Calculated properties

[r2SCAN+rVV10] monoclinic AgBeAlTe3 [No. 8]: compression modulus = 53 GPa
[r2SCAN+U] NbV2O6 [Pc]: compression modulus = 196 GPa
[r2SCAN+rVV10] orthorhombic CsCu2NbS4 [No. 17]: compression modulus = 26 GPa
[r2SCAN] cubic VFeBi [No. 216]: compression modulus = 71 GPa
[r2SCAN] tetragonal Rb2CaInOF5 [No. 107]: compression modulus = 63 GPa
[r2SCAN] monoclinic Zn2Ga2S5 [No. 5]: compression modulus = 50 GPa
[r2SCAN] trigonal Co7Ge2 [No. 164]: compression modulus = 191 GPa
[r2SCAN] tetragonal CoPtN [No. 123]: compression modulus = 235 GPa
[r2SCAN+rVV10] orthorhombic K5GdO4 [No. 59]: compression modulus = 38 GPa
[r2SCAN] Nd2NiGe3 [Imm2]: compression modulus = 91 GPa
[r2SCAN] cubic NiAl [No. 198], spin-paired calculation: compression modulus = 170 GPa [experimental value: NiAl (Pm-3m): bulk modulus = 158 GPa]
[r2SCAN] monoclinic W2Re [No. 12]: compression modulus = 337 GPa
[r2SCAN] Tl3InSn3O12 [P-1]: compression modulus = 163 GPa
[r2SCAN+rVV10] monoclinic In2HfI6 [No. 14]: compression modulus = 15 GPa
[r2SCAN] hexagonal Ti2TaNbC4 [No. 186]: compression modulus = 284 GPa
[PBEsol] orthorhombic CaRh2O4 [No. 63]: compression modulus = 194 GPa
[r2SCAN] trigonal PbCd2S3 [No. 164]: compression modulus = 73 GPa
[r2SCAN] rhombohedral Mg2Pt3O8 [No. 166]: compression modulus = 145 GPa
[r2SCAN] monoclinic CaNd2Ga2O7 [No. 9]: compression modulus = 152 GPa
[r2SCAN] rhombohedral MnCo7As24 [No. 148]: compression modulus = 115 GPa
[r2SCAN+rVV10] monoclinic HfNb3Se2 [No. 11]: compression modulus = 88 GPa
[r2SCAN+rVV10] CsIn2Al2Sb3Te2 [P-4m2]: compression modulus = 36 GPa
[r2SCAN] Hf4NbC4N [I4/m]: compression modulus = 265 GPa
[r2SCAN+U] Cu2NiMn3O8 [P4332]: compression modulus = 174 GPa